Calculated properties

Calculations on a two-dimensional structure of Sn$_{2}$Si$_{2}$S$_{2}$Te$_{5}$Se with PBEsol yield a formation energy of -0.12 eV per atom.
Calculations on the (1 1 0) surface of beta′-CuZn (slab thickness = 12.4 Å) with PET-OMat-S (machine-learned potential) yield a surface energy of 1.12 J/m².
As measured, TiSe2 (P-3m1) has a volume of 21.60 Å³/atom (diffraction). With rev-vdW-DF2, we obtain for 1T-TiSe$_{2}$ a volume of 21.4 Å³ per atom.
Calculations on ThCr2Si2-type LaCo$_{2}$P$_{2}$ with SCAN yield a density of states within about 0.4 eV of the Fermi level of 0.680 states/eV per atom.
Calculations on a two-dimensional structure of CdZnCl$_{2}$Br$_{2}$ (Cm) (2 monolayers) with SCAN yield a hole mass (harmonic mean over directions) of 0.856 m_e.
With PW91, we obtain for MgZnO$_{2}$ (P4/mmm) a bulk modulus of 162 GPa.
Calculations on the (0 0 1) surface of ScBN$_{2}$ (C2/m) (slab thickness = 4.9 Å) with SevenNet-0 (machine-learned potential) yield a surface energy of 0.59 J/m².
With PBE, we obtain for the (1 1 0) surface of RuNiAl$_{2}$ (P4/mmm) (slab thickness = 6.3 Å) a work function of 4.78 eV.
With MACE-MPA-0 (machine-learned potential), we obtain for a neutral Mg vacancy (VMg) (site 1 of 2) in Mg$_{3}$ZnO$_{4}$ (R$\bar{3}$m) (32-site supercell, all Δμ = 0 relative to the elemental phases) a formation energy of 5.99 eV.
With PBE, we obtain for the (0 1 0) surface of ZrTiSi$_{4}$ (Amm2) (slab thickness = 5.4 Å) (remark: doubtful: it includes the strain energy of another functional's geometry) a surface energy of 2.02 J/m².
Calculations on the (1 1 0) surface of rocksalt HfC (Fm$\bar{3}$m) (slab thickness = 4.9 Å) with PBE yield a density of states within about 0.2 eV of the Fermi level of 0.473 states/eV per atom.
With HSE06, we obtain for BaSrZrSnO$_{6}$ (I$\bar{4}$) a theoretical band gap of 5.79 eV.
With PBEsol, we obtain for Al replacing Ge (AlGe) (4-fold site) in Ge$_{5}$SiN$_{8}$ (F$\bar{4}$3m) (site fraction 1/10) (remark: doubtful: the moment doesn't fit the electron count, so bands are partly filled on this k-mesh) a net spin moment of the cell of 0.753 μB and a largest spin moment on one atom of 0.066 μB.
With PBEsol, we obtain for the (11-20) surface of In2BAs3 (P3m1) (8.1 Å film) (remark: doubtful: it includes the strain energy of another functional's geometry) a surface energy of 0.24 J/m².
With revTPSS, we obtain for WMoS$_{3}$O (Amm2) a density of states within about 0.4 eV of the Fermi level of 0.549 states/eV per atom.
Calculations on InAlO$_{3}$ (C2/m) with LDA yield a volume of 10.6 Å³ per atom.
Calculations on Ga substituting for Zn in MgZnF4 (Cmmm) (under -2% of biaxial strain in the (001) plane ({001} on the underlying tetragonal axes), 1 in 4) with AM05+U yield a theoretical widest gap near the Fermi level of 4.446 eV and a theoretical gap between filled and empty levels of 0.000 eV.
With SevenNet-l3i5 (machine-learned potential), we obtain for the (10$\bar{1}$0) surface of WZ AlAs (slab thickness = 3.5 Å) a surface energy of 0.51 J/m².
With PBEsol, we obtain for the (11$\bar{2}$0) surface of AgAlTe$_{2}$ (P3m1) (slab thickness = 4.4 Å) an electron affinity of 3.35 eV.
With PBE, we obtain for the (001) surface of Ti2Ag (I4/mmm) (6.0 Å film) a surface energy of 2.73 J/m².
Calculations on Mo2Si3C5 (Imm2) with r²SCAN+rVV10 yield a formation energy of 0.27 eV per atom.
Calculations on NaLaZrTiO6 (P2/m) with MACE-MPA-0 (machine-learned potential) yield a formation energy of -3.19 eV per atom.
With LDA, we obtain for the (1 0 0) surface of BaZrGe$_{2}$ (Pmn2$_{1}$) (slab thickness = 5.8 Å) a density of states within about 0.2 eV of the Fermi level of 0.521 states/eV per atom.
With HSE06@PBE, we obtain for TlGaSeTe (P4/mbm) a theoretical smallest direct gap of 1.112 eV.